{"compound": "RhTeBr", "space_group": "P3m1", "method": "vdW-DF2", "remark": "without LO-TO splitting", "highest zone-center phonon frequency [cm-1]": 215}
{"compound": "C₁₄H₁₄Cl₂HgN₂O", "space_group": "P-1, triclinic", "system": "pressure: 3 GPa", "method": "LDA", "mean electron effective mass [m_e]": 1.80}
{"compound": "Sr2Pd2Ag", "space_group": "C2/c", "method": "HSE06", "formation energy [eV/atom]": -0.61}
{"compound": "Fe2AgIn3", "space_group": "P4/mmm", "method": "HSE06", "remark": "doubtful: it relaxed to a cell whose proportions differ from the given one's by over 8%", "formation energy [eV/atom]": 0.17}
{"compound": "TaNbSi3C5", "space_group": "P3m1", "method": "r²SCAN", "calculated band gap [eV]": 0.00}
{"compound": "Cd₂Mg₄S₃Se₃", "space_group": "P3m1, trigonal", "method": "PET-MAD-S 1.6+D3(BJ) (machine-learned potential)", "formation energy [eV/atom]": -1.32}
{"compound": "Ti₃Co₅", "space_group": "P4/mmm, tetragonal", "method": "PBEsol", "formation energy [eV/atom]": -0.27}
{"compound": "Rb2GeClBr5", "space_group": "I4mm", "system": "on the lattice of Cs2GeClBr5", "method": "HSE06", "mean distance to the nearest neighbour [Å]": 2.752, "mean distance from the Rb site to its 12 nearest neighbours [Å]": 3.871}
{"compound": "wurtzite-stannite Ag₂HgSnSe₄", "system": "uniaxial [010] strain of +3%", "method": "r²SCAN", "volume [Å³/atom]": 28.4, "expt.": "unstrained Ag2HgSnSe4 (Pmn21): volume = 27.13 Å³/atom (diffraction)"}
{"compound": "Ti₅Pb₃", "space_group": "P6₃/mcm, hexagonal", "system": "uniaxial [0001] strain of +1.2%", "method": "r²SCAN", "density of states within about 0.4 eV of the Fermi level [states/eV per atom]": 0.965, "energy relative to the unstrained cell [meV/atom]": 1.383, "uniaxial stress, positive in tension [GPa]": 2.173}
{"compound": "MnNi₂", "space_group": "Cmcm, orthorhombic", "method": "MACE-MPA-0 (machine-learned potential)", "remark": "not the ground state", "volume [Å³/atom]": 11.6}
{"compound": "VSiCSn", "space_group": "Pmm2", "method": "PET-OMat-S (machine-learned potential)", "remark": "without LO-TO splitting", "highest zone-center phonon frequency [cm-1]": 692}
{"compound": "MgZnW₂O₈", "space_group": "P2, monoclinic", "method": "CHGNet 0.3.0 (machine-learned potential)", "volume [Å³/atom]": 11.5}
{"compound": "Li₅PO", "space_group": "P4/mmm, tetragonal", "method": "MACE-MPA-0 (machine-learned potential)", "lowest optical phonon at the zone centre (negative if imaginary) [cm⁻¹]": 172.2}
{"compound": "CoGaAl", "space_group": "P4₂/mmc, tetragonal", "system": "uniaxial [001] strain of +2%", "method": "PBEsol", "volume [Å³/atom]": 14.6}
{"compound": "double perovskite Ba₂ZnWO₆", "method": "PBEsol", "onset of strong absorption (10 per μm) [eV]": 3.367, "reflectance at 589 nm [%]": 18.50, "refractive index at 589 nm": 2.509, "extinction coefficient at 589 nm": 0.000, "refractive index at 193 nm": 2.244, "extinction coefficient at 193 nm": 0.851}